First-principles data

AlB3N4 (Imm2)
functional: PBE0
computed minimum direct energy gap: 5.006 eV

α-Bi2O3 (P21/c)
functional: PBE+D3(BJ)
computed minimum direct energy gap: 2.499 eV
measured: Bi2O3 (β, tetragonal, P-421c): band gap 2.58 eV

Ag2PbGeTe4 (Ama2)
functional: HSE06@PBE
computed minimum direct energy gap: 1.031 eV

anatase (TiO2), [110], [001] shear strain component = +4.5%
functional: LDA
computed minimum direct energy gap: 2.378 eV
measured: unstrained TiO2 (anatase, I41/amd): smallest direct gap 3.98 eV (experiment quoted from earlier work)

Mg2ScTaO6 (Pmm2)
functional: HSE06
computed minimum direct energy gap: 4.218 eV

ordered In0.75Ga0.25P (Cm), ε_biax = +1% in the (100) plane
functional: HSE06@PBE
computed minimum direct energy gap: 1.072 eV
measured: In0.75Ga0.25P (P63mc): band gap 1.6 eV (nanostructure, 10 K, photoluminescence assigned to band-to-band emission)

K3TeF (Pm-3m), ε_biax = -2.4% in the (001) plane
functional: HSE06@PBE
computed minimum direct energy gap: 3.474 eV

MgB2H8 (P42nm)
functional: HSE06@PBE
computed minimum direct energy gap: 6.627 eV

ordered KCl0.5Br0.5 (R-3m), -1.5% strain applied along the [11-20] axis
functional: GLLB-SC
computed minimum direct energy gap: 8.712 eV

ordered Sn0.25Si0.75O2 (C2/m), ε_biax = +1% in the (010) plane
functional: GLLB-SC
computed minimum direct energy gap: 5.862 eV

SrAl2SnO6 (P-3m1)
functional: PBE
computed minimum direct energy gap: 1.139 eV

Ca2ScNbO6 (P4/mmm), using the Pb2ScNbO6 cell parameters
functional: PBEsol
computed minimum direct energy gap: 1.483 eV

Cs2K3NaO2Te (P-4m2)
functional: r2SCAN
computed minimum direct energy gap: 0.403 eV

CsCl-type CsI
functional: r2SCAN
computed minimum direct energy gap: 4.579 eV
measured: band gap 6.3 eV (B2 (CsCl-type))

Ti3PtS8 (R-3m)
functional: GLLB-SC
computed minimum direct energy gap: 0.683 eV

ordered W0.5Mo0.5O3 (Pmm2), -0.75% strain applied along the [001] axis
functional: HSE06@PBE
computed minimum direct energy gap: 2.203 eV

ordered In0.25Ga0.75Te0.25Se0.75 (P3m1), [1-100], [11-20] shear strain component = +1.2%
functional: HSE03
computed minimum direct energy gap: 0.810 eV

InGa2As3 (Imm2), ε_biax = +0.5% in the (010) plane
functional: HSEsol
computed minimum direct energy gap: 0.784 eV

PbSnO3 (P4mm)
functional: GW (G0W0 from PBE)
computed minimum direct energy gap: 3.576 eV
measured: PbSnO3 (Fd-3m): band gap 2.8 eV (powder, UV-vis diffuse reflectance)

ordered Mg0.5Cd0.5Al2O4 (F-43m), ε_biax = +3% in the (001) plane
functional: HSE06@PBE
computed minimum direct energy gap: 4.850 eV

B1 ZnO, ε_biax = -0.8% in the (001) plane
functional: GW (G0W0 from LDA)
computed minimum direct energy gap: 3.828 eV
measured: unstrained ZnO (adamantine, P63mc): band gap 3.3 eV (300 K)

ordered In0.25Ga0.75Se (P3m1)
functional: r²SCAN+D3(BJ)
computed minimum direct energy gap: 0.978 eV

LaSbAl2O6 (I-42m)
functional: PBEsol
computed minimum direct energy gap: 1.887 eV

ScSb3Se3Te3 (Cm), at 1 GPa
functional: LDA
computed minimum direct energy gap: 0.676 eV

monoclinic ZrO2
functional: PBEsol
computed minimum direct energy gap: 3.606 eV
measured: smallest direct gap 5.3 eV (monoclinic, electron energy loss spectroscopy)

Si2CO6 (C2)
functional: GW (G0W0 from PBE)
computed minimum direct energy gap: 9.584 eV

ordered Si0.5Ge0.5C7 (Imm2), under biaxial strain of +3% in the (001) plane, other dimensions fixed
functional: PBE
computed minimum direct energy gap: 1.675 eV

tetragonal rutile SnO2
functional: PBE0
computed minimum direct energy gap: 3.459 eV
measured: band gap 3.7 eV (rutile, 0 K)

cubic CdS (F-43m)
functional: GW (G0W0 from LDA)
computed minimum direct energy gap: 2.013 eV
measured: band gap 2.4 eV (zincblende, 300 K, direct)

vacancy-ordered double perovskite Rb2TeCl6, ε_biax = -2.4% in the (001) plane
functional: PBE0@PBE
computed minimum direct energy gap: 4.312 eV

TlInSeTe (Ima2), +2% biaxial strain in the (010) plane, other dimensions held
functional: PBEsol
computed minimum direct energy gap: 0.423 eV

LaYBr3Cl3 (P-6), ε_biax = +2.25% in the (0001) plane
functional: r2SCAN
computed minimum direct energy gap: 3.828 eV